[HSE06+SOC] InGa2Sb3 (Cc), electrons: maximum PF/τ at room temperature = 13 ×10¹⁰ W/(m K² s), maximum PF/τ at 600 K = 34 ×10¹⁰ W/(m K² s), maximum PF/τ at 900 K = 57 ×10¹⁰ W/(m K² s)
[r2SCAN+rVV10] Cu(OH)F (P21/c), calculated at 300 K: 3rd-order/2nd-order force ratio in percent for thermal displacements with classical statistics = 22, percent 4-phonon contribution to τ⁻¹ of heat-carrying phonons = 11, percent of lattice heat conduction due to interband phonon tunneling = 4
[r2SCAN+rVV10] PdSe6Br2 (P-1): rms atomic displacement of palladium per Cartesian direction at 0 K = 0.043 Å, rms atomic displacement of selenium per Cartesian direction at 0 K = 0.049 Å, rms atomic displacement of bromine per Cartesian direction at 0 K = 0.054 Å
[DFT (r2SCAN)] zircon-type HoPO4 (remark: without LO-TO splitting): highest Γ-point phonon frequency = 1063 1/cm [measured: highest zone-centre phonon = 1055 cm⁻¹ (295 K, micro-Raman)]
[DFT (r2SCAN)] NASICON-type NaTi2(PO4)3: root mean square atomic displacement (Na, ∥ c, 298 K) = 0.088 Å, square root of the mean-square displacement (MSD) of Na along an axis normal to c at 298 K = 0.160 Å, root mean square atomic displacement (Ti, ∥ c, 298 K) = 0.064 Å, square root of the mean-square displacement (MSD) of Ti along an axis normal to c at 298 K = 0.068 Å, root mean square atomic displacement (P, ∥ c, 298 K) = 0.073 Å, square root of the mean-square displacement (MSD) of P along an axis normal to c at 298 K = 0.064 Å
[r2SCAN+SOC] LaSb3O9 (Cmcm), electron carriers: Seebeck coefficient α for a doping density of 1e+18/cm³ at 900 K = -513 μV K⁻¹, Seebeck coefficient α for a doping density of 1e+19/cm³ at 900 K = -317 μV K⁻¹, Seebeck coefficient α for a doping density of 1e+20/cm³ at 900 K = -140 μV K⁻¹
[r2SCAN+rVV10] CaLaAsTe (R3m), calculated at 600 K: 3rd-order/2nd-order force ratio in percent for thermal displacements with classical statistics = 25, percent 4-phonon contribution to τ⁻¹ of heat-carrying phonons = 13, percent of lattice heat conduction due to interband phonon tunneling = 3
[r2SCAN+U] LiMnPO4 (Pnma): rms atomic displacement of lithium per Cartesian direction at 298 K = 0.146 Å, rms atomic displacement of manganese per Cartesian direction at 298 K = 0.082 Å, rms atomic displacement of phosphorus per Cartesian direction at 298 K = 0.071 Å, rms atomic displacement of oxygen per Cartesian direction at 298 K = 0.091 Å
[DFT (r2SCAN)] BaCu2Se2 (I4/mmm): rms atomic displacement of barium per Cartesian direction at 0 K = 0.044 Å, rms atomic displacement of copper per Cartesian direction at 0 K = 0.060 Å, rms atomic displacement of selenium per Cartesian direction at 0 K = 0.045 Å
[r2SCAN+SOC] Ca3La4O9 (R3), holes: Seebeck coefficient α for a doping density of 1e+18/cm³ at room temperature = 695 μV K⁻¹, Seebeck coefficient α for a doping density of 1e+19/cm³ at room temperature = 497 μV K⁻¹, Seebeck coefficient α for a doping density of 1e+20/cm³ at room temperature = 302 μV K⁻¹, Seebeck coefficient α for a doping density of 1e+21/cm³ at room temperature = 124 μV K⁻¹
[PBEsol+SOC] BaIr2In9 (P6/mmm): ρ_a(300 K) = 53 μΩ-cm, resistivity ρ_c at room temperature = 28 μΩ-cm
[HSE06+SOC] PbB2O3F2 (P31m), holes: maximum PF/τ at room temperature = 21 ×10¹⁰ W/(m K² s), maximum PF/τ at 600 K = 47 ×10¹⁰ W/(m K² s), maximum PF/τ at 900 K = 57 ×10¹⁰ W/(m K² s)
[DFT (r2SCAN)] CaSnN2 (R-3m), calculated at 600 K: lattice thermal conductivity κ_L of an individual 100 nm crystallite along the a axis = 6.8 W/m·K, κ_L along b in a single 100 nm grain = 6.8 W/m·K, c-axis κ_ph within one 100 nm crystallite = 4.0 W/m·K
[DFT (r2SCAN)] Er2CdS4 (Fd-3m), at 300 K: 3rd-order/2nd-order force ratio in percent for thermal displacements with classical statistics = 20, percent 4-phonon contribution to τ⁻¹ of heat-carrying phonons = 10, percent of lattice heat conduction due to interband phonon tunneling = 3
[HSE06+SOC] SrSnS2 (P21/c): σ/τ in the direction of maximum conductivity at zero doping and T = 900 K = 0.00014 ×10¹⁸ per Ω m s, undoped σ/τ along the second-best conducting axis at 900 K = 6.3e-05 ×10¹⁸ per Ω m s, σ/τ (no doping, third principal direction, T = 900 K) = 6e-05 ×10¹⁸ per Ω m s
[HSE06+SOC] RhB (P63/mmc): intrinsic carrier conc. (T = 300 K) = 2.7e+21 per cm³, intrinsic carrier conc. (T = 600 K) = 2.7e+21 per cm³, intrinsic carrier conc. (T = 900 K) = 2.7e+21 per cm³
[DFT (r2SCAN)] CaMo2O7 (P21): ν of the strongest IR band = 770 1/cm, integrated intensity of the strongest infrared absorption band = 1789 km/mol, total integrated IR intensity = 6308 km/mol, highest LO frequency of the IR-active modes = 1009 1/cm
[DFT (r2SCAN)] Zn3SeS2 (Cc), calculated at 600 K: phonon frequency at 50% of cumulative κ_lat (grain size 100 nm) = 56 1/cm, phonon frequency at 90% of cumulative κ_lat (grain size 100 nm) = 122 1/cm
[hybrid DFT (HSE06)] NaZn2(HPO4)(PO4) (P-1): high-frequency dielectric constant ε_∞ = 2.37, refractive index (RI) = 1.54, birefringence Δn = 0.033, below-gap reflectance = 0.045, electronic polarizability = 13.4 Å³ per formula unit
[HSE06+SOC] Zr2Ni2InSb (I-42d), holes: maximum PF/τ at room temperature = 24 ×10¹⁰ W/(m K² s), maximum PF/τ at 600 K = 47 ×10¹⁰ W/(m K² s), maximum PF/τ at 900 K = 62 ×10¹⁰ W/(m K² s)
[DFT (r2SCAN)] Li3AlN2 (Ia-3), calculated at 300 K: phonon frequency at 50% of cumulative κ_lat (grain size 100 nm) = 145 1/cm, phonon frequency at 90% of cumulative κ_lat (grain size 100 nm) = 361 1/cm
[r2SCAN+rVV10 and r2SCAN] Ag2SiTe2Se (Cmc21): stiffness matrix element C44 = 10.4 GPa, stiffness matrix element C55 = 14.0 GPa, stiffness matrix element C66 = 13.0 GPa
[DFT (r2SCAN)] scheelite-type KRuO4: average self-force constant of K = 36 N/m, average self-force constant of Ru = 918 N/m, average self-force constant of O = 238 N/m
[hybrid DFT (HSE06)] PrAuSn (P63mc): undoped conductivity σ along lattice vector a divided by scattering time τ at room temperature = 53 ×10¹⁸ per Ω m s, undoped conductivity σ along lattice vector a divided by scattering time τ at 600 K = 57 ×10¹⁸ per Ω m s, undoped conductivity σ along lattice vector a divided by scattering time τ at 900 K = 63 ×10¹⁸ per Ω m s, intrinsic c-axis conductivity normalised by the relaxation time τ at room temperature = 18 ×10¹⁸ per Ω m s, intrinsic c-axis conductivity normalised by the relaxation time τ at 600 K = 20 ×10¹⁸ per Ω m s, intrinsic c-axis conductivity normalised by the relaxation time τ at 900 K = 24 ×10¹⁸ per Ω m s